Computed values

Si5C3Ge2 in C2, (100) surface, 7.6 Å film | PBE (remark: doubtful: the cells may differ in a second way, such as a distortion that only some of them made, so their differences needn't come from the stated change) | valence band maximum below the vacuum level: 4.34 eV
AlGa2Sb3 in P3m1, No. 156, (11-20) surface, 4.3 Å film | PBEsol+D3(BJ) | electron affinity (EA): 3.58 eV
CsKTe3 in Cmc21, (110) surface, 20.8 Å film | PBE | electron affinity (EA): 3.71 eV
ordered In0.4Sc0.6N in C2/m, No. 12 | PBEsol | hole eff. mass (directional harmonic avg.): 0.500 m₀
Al6C3N2 in R-3m, No. 166 | PBE | computed HOMO-LUMO gap: 0.000 eV
ordered CsCl0.6Br0.4 in Cmmm, No. 65, neutral V_Cs defect (site 2 of 3), 30-atom cell, from the pure elements | PBEsol | ΔE_f: 4.57 eV
α-GeS, 2D sheet, 2 layers | LDA | valence band maximum below the vacuum level: 5.23 eV; vs experiment: GeS (orthorhombic layered, Pnma): ionisation energy = 5.74 eV (XPS)
In9Al2GaTe3Se9 in P31m | PET-MAD-S 1.6+D3(BJ) (machine-learned potential) | arithmetic mean of the Voigt and Reuss shear moduli: 16.09 GPa | Young's modulus E in the Hill approximation: 40.50 GPa | highest zone-center phonon frequency of the computed cell: 349.7 1/cm | mixing enthalpy with respect to P3m1 In3GaTeSe3 and P3m1 In3AlTeSe3: -1.880 meV per atom
zinc-blende InSb in F-43m | PBE | average volume per atom: 36.9 Å³/atom; vs experiment: volume = 33.98 Å³/atom (diffraction)
WSSe in R3m, No. 160, 2D sheet, 4 layers | PBE+D3(BJ) (remark: doubtful) | workfunction: 5.61 eV
Ag in R-3m, No. 166, (0001) surface, 14.6 Å film | PBE | γ_surf: 0.75 J/m²; vs experiment: Ag (Fm-3m): mean surface energy = 1.14 J/m² (crystal-vapor)
Al2CuCo in P4/mmm, No. 123, (110) surface, 12.2 Å film | PBE | γ_surf: 1.54 J/m²
2H-WSe2, neutral V_Se defect, 24-atom cell | LDA | computed largest E_g near the Fermi energy: 0.538 eV | computed HOMO-LUMO gap: 0.538 eV; vs experiment: undoped WSe2 (2H, P63/mmc): band gap = 1.2 eV
sinoite (Si2N2O), (110) surface, 9.4 Å film | HSE06@PBE | valence band maximum below the vacuum level: 7.64 eV
MoTiC in P3m1, No. 156 | PBEsol | average volume per atom: 12.3 Å³/atom
InSbSe3, neutral Se_Sb defect in a sheet, 20-atom cell | PBEsol (remark: doubtful) | workfunction: 4.91 eV